Computed values

GdO6SbTi (Pna2_1) was studied in HSE06, where its computed smallest direct band-gap energy E_g,dir equals 4.51 eV.

Within r²SCAN, the N3Sc2Ti2(31-1) surface (C2/m) is found to have a ΔE_H* (r2SCAN) of -0.989 eV.

the Cr7Mo(01-12) surface (R-3m) was studied in r²SCAN, where its work function equals 4.7 eV.

O4STe (Cc) was studied in r2SCAN+rVV10, where its hole polaron level above the VBM equals 2.35 eV and its STH binding energy equals 0.91 eV.

Experiment gives P2Zr (Pnma) a volume of 16.69 Å³/atom (diffraction). P2Zr (Pnma) was studied in r2SCAN+rVV10, where its V/N equals 17 A^3/atom.

As measured, Cu2O (Pn-3m) has a formation enthalpy of -41 kcal/mol. Cu2O (Fm-3m) (no spin) was studied in r²SCAN, where its enthalpy of formation equals 0.1 eV per atom.

Measurements on BS3Tl3 (P21/m) find a volume of 24.98 Å³/atom (diffraction). Within r2SCAN+rVV10, BS3Tl3 (P2_1/m) is found to have a V/N of 25 A^3/atom.

Within r²SCAN, the AlPtSc(001) surface (Pnma) is found to have a work function of 3.6 eV.

Within r2SCAN+rVV10, CrS2 (P-3m1) is found to have a V/N of 17 A^3/atom.

Ni replacing Ge in Ag2CdGeS4 (Pna2_1) was studied in the study of a defect (r2SCAN, against HSE06's band edges), where its defect formation enthalpy at mid-gap E_F under the growth conditions most favourable to the defect equals 1.44 eV.

the AlHfNTi2(010) surface (Cmcm) was studied in r²SCAN (remark: on (010), O next to Hf and Ti, H to Hf), where its dissociation barrier of adsorbed H2O (r2SCAN) equals 0.00 eV and its H2O dissociation TS energy (r2SCAN) equals -0.971 eV.

BaInLaO4 (Pca2_1) was studied in r²SCAN, where its net magnetic moment μ equals 0.0 μ_B/atom.

Cu6MnSe8W (P-4m2) was studied in r2SCAN+rVV10, where its volumetric mass density equals 6.14 g cm⁻³, its energy relative to the most stable decomposition products equals 22 meV/atom, its E_coh equals 3.99 eV per atom and its density of states at the Fermi level equals 0.21 per eV per atom.

Within r2SCAN, against HSE06's band edges, N on S's site in rock-salt MgS (Fm-3m) is found to have a donor CTL below the CB minimum of 3.04 eV, an acceptor ionization energy of 0.76 eV, a distance of the deepest charge transition level from the closer band edge of 0.76 eV, a defect emission peak energy of 1.99 eV and a defect capture barrier E_b (classical) of 0.94 eV.

Experimentally, K2Mo2O7 (P-1) has a volume of 15.79 Å³/atom (diffraction). Within r2SCAN+rVV10, K2Mo2O7 (P-1) is found to have a V/N of 15 A^3/atom.

Within r²SCAN, Ga2Ti2O7 (P21/c) is found to have a V/N of 13 A^3/atom.

Gd6Zn23 (Fm-3m) was studied in PBEsol, where its bulk modulus K equals 82 GPa.

Within r2SCAN+rVV10, Li2CdGe (Fm-3m) is found to have a V/N of 16 A^3/atom.

Within r²SCAN, Cu3SbSe4 (Pmn2_1) is found to have a net magnetic moment μ of 0.0 μ_B/atom.

In the lab, In2O3 (Ia-3) shows an electron mass of 0.3 m_e (crystalline). Rh2O3(II)-type In2O3 was studied in r2SCAN+rVV10, where its electron density-of-states effective mass equals 0.18 m₀, its hole DOS mass equals 11.68 m₀, its minimum energy separation to the next conduction band for states near the CBM equals 3.72 eV, its lightest principal electron mass equals 0.18 m₀, its largest principal value of the conduction-band effective mass tensor equals 0.19 m₀ and its absolute CBM offset between spin channels equals 0.00 eV.

Lu replacing Ba in BaO6Ta2 (P-31m) was studied in the study of a defect in HSE06 (with r2SCAN's lattice and size correction), where its HSE06 donor charge transition level below the conduction band minimum equals 1.24 eV, its HSE06 acceptor ionisation energy of the defect, measured from the top of the valence band equals 4.73 eV and its HSE06 trap depth of the deepest defect level, relative to the nearest band edge equals 1.24 eV.

Within r²SCAN, the FeNi4Zn3(001) surface (P4/mmm) is found to have an adsorption energy of OH calculated with the r²SCAN functional of -0.57 eV, an adsorption energy of OOH calculated with the r²SCAN functional of 2.85 eV and a r2SCAN adsorption energy difference (OH minus OOH) of -3.423 eV.

AuGa2Zr (P4/mmm) was studied in r²SCAN, where its bulk modulus K equals 126 GPa.

As measured, AsCrO4 (phase not stated) has a formation enthalpy of -1062.1 kJ/mol, or -1.8347 eV/atom (298.15 K). Within r2SCAN+U, β-AsCrO4 is found to have an enthalpy of formation of -1.8 eV per atom.

Ca4N2S (Cmcm) was studied in r²SCAN, where its V/N equals 19 A^3/atom.

C3Cr2Ti2 (R-3m) was studied in r²SCAN, where its bulk modulus K equals 162 GPa.

Within r²SCAN, Al2CaSi2 (P-3m1) is found to have a volumetric mass density of 2.37 g cm⁻³, an energy relative to the most stable decomposition products of -70 meV/atom, an E_coh of 4.08 eV per atom and a density of states at the Fermi level of 0.09 per eV per atom.

Hf2Te (C2/m) was studied in r²SCAN, where its Wulff shape elongation equals 1.55, its degree of flatness of the equilibrium particle shape equals 1.37, its dominant facet family's share of the equilibrium crystal shape (ECS) area equals 41.7 %, its surface energy weighted by Wulff facet area fractions equals 0.91 J/m2, its formation energy at a particle size of 5 nm equals -0.373 eV per atom and its Wulff crystal sphericity equals 0.84.

Within r²SCAN, Ti4OsBi2 (I4/mcm) is found to have a V/N of 20 A^3/atom.

A neutral Co vacancy in MnFeCo2 (P4/mmm) (Co-rich) was studied in r²SCAN, where its defect formation energy equals 2.6 eV.

When Mg2Hg (phase not stated) is measured, the formation enthalpy is -79.9 kJ/mol (298 K, Knudsen effusion mass spectrometry). Within r²SCAN, Mg2Hg (Pnma) is found to have an enthalpy of formation of -0.2 eV per atom.

Within LDA against the same mixture relaxed again, C40 Ge2Ta (compare: mixture) is found to have an energy above the competing phase assemblage in the local-density approximation of -89 meV/atom.